Within HSE06@PBE, In2GeHfO7 (Cm) (+3% biaxial strain in the (001) plane, other dimensions held) is found to have a computed E_g^dir of 3.808 eV.

La2KRbTe4 (C2/m) was studied in PBE, where its computed E_g^dir equals 1.767 eV.

Within HSE06@PBE, CdSiO3 (R32) is found to have a computed E_g^dir of 3.657 eV. Experiment gives CdSiO3 (P21/c) a band gap of 5.1 eV (powder, 10 K, synchrotron UV-VUV luminescence excitation edge).

Within HSEsol, TaScY2O7 (Cmmm) (same cell size and shape as La2ScTaO7) is found to have a computed E_g^dir of 4.520 eV.

BaCaTi2O6 (P4/mmm) was studied in PW91, where its computed E_g^dir equals 1.921 eV.

Within PBEsol, Y2O3 (P-3m1) (same cell size and shape as La2O3) is found to have a computed E_g^dir of 3.472 eV. Measurements on unstrained Y2O3 (cubic, Ia-3) find a band gap of 5.6 eV.

Ga4Se3S (P3m1) ((0001) plane strained biaxially by -1.2%) was studied in GW (G₀W₀@PBE), where its computed E_g^dir equals 2.116 eV.

Within optB88-vdW, ZrSSe (R3m) is found to have a computed E_g^dir of 0.998 eV.